First-principles data

| Formula | Symmetry | Case | measured | Method | Remark | Result |
|---|---|---|---|---|---|---|
| beta-Sn3N4 | - | - | Sn3N4 (γ, spinel, Fd-3m): shear modulus 64 GPa (nanoindentation) | SevenNet-l3i5 (machine-learned potential) | - | Voigt–Reuss–Hill shear modulus 35.98 GPa; Hill Young's modulus EH 96.88 GPa; elastic stiffness constant C11 145.8 GPa; elastic stiffness constant C12 88.84 GPa; elastic stiffness constant C13 64.49 GPa; elastic stiffness constant C33 224.8 GPa |
| ordered GaSe0.5S0.5 | - | nanosheet | - | DFT (PBE) | - | lattice constant a 3.731 Å; avg. NN distance rNN 2.437 Å; thickness between the outermost atoms 4.751 Å; min. Se–1NN distance 2.476 Å; longest Se bond length in the first coordination shell 2.476 Å |
| Mg3MnO4 | #12 | +1.5% uniaxial strain along [001] | - | DFT (PBEsol) | - | lattice constant a 9.999 Å; cell length b 2.987 Å; c lattice constant 5.312 Å; calculated density 4.079 g/cm3; avg. NN distance rNN 2.111 Å; min. Mg–1NN distance 2.089 Å |
| Sb2Te3 | R-3m | -0.75% uniaxial strain along [11-20] | - | DFT-LDA | - | lowest zone-centre optic mode frequency (negative when imaginary) 52.55 1/cm |
| WPtS2Se2 | #12 | at 2 GPa | - | rVV10 | - | volume per atom 20.4 A^3/atom |
| GeBiSbTe4 | - | sheet, +2.4% biaxial strain in its plane | - | HSE06 hybrid DFT | doubtful | ionization energy 5.69 eV |
| TiGeO4 | #65 | - | - | rigid-ion Morse (force field) | without LO-TO splitting | maximum zone-center phonon frequency (no LO-TO splitting) 929 1/cm |
| Pb2SSe | - | sheet | - | DFT (PBEsol) | - | avg. NN distance rNN 2.726 Å; thickness between the outermost atoms 2.779 Å; lattice constant a 4.254 Å; cell length b 4.256 Å; mean first-shell distance at the Pb site 2.928 Å |
| CoCuAl5 | Cm | -1.2% uniaxial strain along [010] | - | r2SCAN meta-GGA | - | density of states within about 0.2 eV of the Fermi energy 0.322 states/eV per atom; E_strained − E_unstrained 1.555 meV atom⁻¹; σ (uniaxial, tension positive) -2.844 GPa |
| Ta2O5 | #65 | +4.5% biaxial strain in the (001) plane, other dimensions held | - | DFT (PBE) | - | hole effective mass mh* harmonically averaged over directions 2.452 mₑ; E_strained − E_unstrained 85.10 meV atom⁻¹; mean biaxial stress (tension positive) 19.30 GPa |
| MnCoNi6 | #123 | -1.6% biaxial strain in the (001) plane | - | DFT (PBEsol) | - | magnetization M 1.07 μB/atom |
| 8H-SiC | - | -4.5% uniaxial strain along [0001] | unstrained SiC (8-layer polytype, P63mc): volume 10.34 Å³/atom (diffraction) | GFN1-xTB (tight binding) | - | volume per atom 10.9 A^3/atom |
| CaCuOS | #47 | - | - | SCAN | - | Fermi velocity averaged over the Fermi surface 7.026 10⁵ m/s |
| CdSnAs2 | P-4m2 | - | CdSnAs2 (I-42d): Debye temperature 234 K (from lattice thermal conductivity and specific heat near 4 K) | DFT (PBEsol) | - | elastic Debye temperature θD 215.3 K |
| LaYTaNbO8 | #3 | -0.75% biaxial strain in the (001) plane | - | DFT (PBE) | - | calculated Eg^dir 3.815 eV |
| ErCr3B3C | #63 | - | - | DFT (PBE) | - | volume per atom 10.0 A^3/atom |
| RhCo2 | #164 | - | - | DFT (PBE) | - | lattice constant a 2.606 Å; c lattice constant 6.245 Å; calculated density 9.980 g/cm3; avg. NN distance rNN 2.507 Å |
| Ba2ZrTiO6 | #225 | +0.5% uniaxial strain along [110] | - | DFT (PBE) | - | hole effective mass mh* harmonically averaged over directions 1.197 mₑ; E_strained − E_unstrained 0.274 meV atom⁻¹; σ (uniaxial, tension positive) 1.258 GPa |
| TaW4Mo3 | #65 | +2% uniaxial strain along [010], other dimensions held | - | r2SCAN meta-GGA | - | calculated band gap 0.00 eV |
| LuCo2SnGe | #107 | - | - | DFT (PBE) | - | density of states within about 0.2 eV of the Fermi energy 0.581 states/eV per atom |
| In3PAs2 | #25 | +2% biaxial strain in the (001) plane, other dimensions held | - | MACE-MPA-0 (machine-learned potential) | - | E_strained − E_unstrained 8.544 meV atom⁻¹; mean biaxial stress (tension positive) 2.288 GPa |
| ZnP4 | #92 | - | a = 5.015, c = 14.54 Å | DFT (PBEsol) | - | lattice constant a 4.965 Å; c lattice constant 14.39 Å; calculated density 3.543 g/cm3; avg. NN distance rNN 2.244 Å; min. Zn–1NN distance 2.496 Å; longest Zn bond length in the first coordination shell 2.716 Å |
| MgCdZnO3 | Cm | - | - | MACE-MPA-0+D3(BJ) (machine-learned potential) | - | formation enthalpy -1.85 eV atom⁻¹ |
| Ba2LaCu3O6 | P4/mmm | - | - | DFT (PBEsol) | - | formation enthalpy -1.95 eV atom⁻¹ |